Simulation summary

Compound & Space group & Method & Result & measured \\
\hline
Ca1 O6 V2 & C222, orthorhombic & r2SCAN meta-GGA & 11 component of the elastic stiffness tensor in Voigt notation 127 GPa; 12 component of the elastic stiffness tensor in Voigt notation 32.0 GPa; 13 component of the elastic stiffness tensor in Voigt notation 40.3 GPa; 22 component of the elastic stiffness tensor in Voigt notation 70.1 GPa; 23 component of the elastic stiffness tensor in Voigt notation 23.9 GPa; 33 component of the elastic stiffness tensor in Voigt notation 100 GPa & - \\
Ca2 N1 Pd1 & Cmcm, orthorhombic & r2SCAN meta-GGA & reflectance at 450 nm 29 %; reflectance at 550 nm 42 %; reflectance at 633 nm 40 %; reflectance at 650 nm 38 % & - \\
kieserite-type CoSO$_4$·H$_2$O & - & r2SCAN+U & shear elastic modulus 28.8 GPa; Young's modulus of elasticity 74.6 GPa; Poisson coefficient 0.30; density 3.24 g/cm^3; K 55.9 GPa; elastic anisotropy index Aᵁ 1.0 & density 3.075 g/cm³, bulk modulus 53 GPa (single crystal, 295 K, single-crystal XRD in a diamond anvil cell) \\
Ca1 Hf1 Ir2 & P4/mmm, tetragonal & r2SCAN meta-GGA & resistivity × MFP, worst axis 17.9 ×10⁻¹⁶ Ω m² & - \\